Computed values

MACE-MPA-0 (machine-learned potential) predicts that MoPtNi2 (Pmm2) has a ΔEf of -0.10 eV per atom.
DFT-r2SCAN gives rhombohedral LaAlO3 (#167) a frequency of the lowest Γ-point optical mode (negative values denote imaginary frequencies) of 29.56 1/cm, a direction-averaged lattice contribution to the thermal conductivity at 300 K of 10.58 W/m·K, a lattice thermal conductivity κ⊥ (normal to c) at 300 K of 9.873 W/m·K, a κL,c(300 K) of 11.98 W/m·K and an average lattice thermal conductivity of the isotopically pure crystal at 300 K of 10.59 W/m·K. Experiment gives LaAlO3 (R-3c) a thermal conductivity of 0.32 W/(cm K) (single crystal, substrate at superconducting YBCO bolometer operating temperature), a thermal conductivity of 11.5 W/(m K) (295 K, dc heated bar) and a thermal conductivity of 9 W/(m K) (295 K).
DD-RSH-CAM predicts that Ba2AgP (#166) has a calculated minimum vertical band gap of 1.362 eV.
HSE06+D3(BJ) predicts that Ga4TeSeS2 (R3m) has a calculated minimum vertical band gap of 1.204 eV, a harmonic mean of the directional hole effective masses of 0.265 m_0, a Hill shear modulus of 23.25 GPa, a Young's modulus E in the Hill approximation of 57.87 GPa, an elastic stiffness c11 of 108.8 GPa and an elastic stiffness c12 of 27.68 GPa.